First-principles data

Calculations on a neutral vacant O site (next to 3 Mg and 3 Ni) in Mg<sub>5</sub>Ni<sub>3</sub>O<sub>8</sub> (R-3m, no. 166) (32-atom cell) with PBEsol yield a net spin moment of the cell of 10.09 μB and a largest spin moment on one atom of 1.502 μB.
Calculations on B<sub>2</sub>NAs (C2, no. 5) with r2SCAN+D3(BJ) yield a mean spacing of the layers of 4.429 Å.
Calculations on Cr at the Ti position in HfZr<sub>2</sub>TiN<sub>4</sub> (P-6m2, no. 187) (1 in 4) with r2SCAN (remark: doubtful: the cells may be in different spin or electronic states, so their differences needn't come from the stated change) yield a lattice constant a of 3.111 Å, a lattice constant c of 10.80 Å, a mean distance from the doped site to its 6 nearest neighbours of 2.189 Å and a change in volume per atom of -0.082 %.
Calculations on In<sub>4</sub>Ga<sub>4</sub>Se<sub>7</sub>Te (Pm, no. 6) with HSE06+D3(BJ) (remark: doubtful: it includes the strain energy of another functional's geometry) yield a formation energy of -0.6 eV per atom.
With r2SCAN, we obtain for Sn<sub>4</sub>Ge<sub>6</sub>S<sub>2</sub>Te<sub>7</sub>Se (Pm, no. 6) (remark: doubtful: the gap is so narrow that the bands may be inverted) a hole mass (harmonic mean over directions) of 0.174 m_e.
Calculations on USbSe (P4/nmm, no. 129) with PBEsol yield a lattice constant a of 4.098 Å, a lattice constant c of 8.439 Å, a density of 10.28 g/cm³, a mean distance to the nearest neighbour of 2.883 Å and a shortest distance between two atoms of 2.875 Å. When USbSe (P4/nmm) is measured, a = 4.173, c = 8.681 Å (diffraction).
Calculations on Mn<sub>3</sub>Ir<sub>3</sub>Co<sub>3</sub>Pb<sub>2</sub>Si (Imm2, no. 44) with r2SCAN yield a net magnetic moment of 1.3 μB per atom.
Calculations on a (100) film of Ta<sub>5</sub>Ga<sub>3</sub> (about 10 Å thick, with Al for the outermost Ga) with PBEsol yield a density of states within about 0.2 eV of the Fermi level of 0.855 states/eV per atom.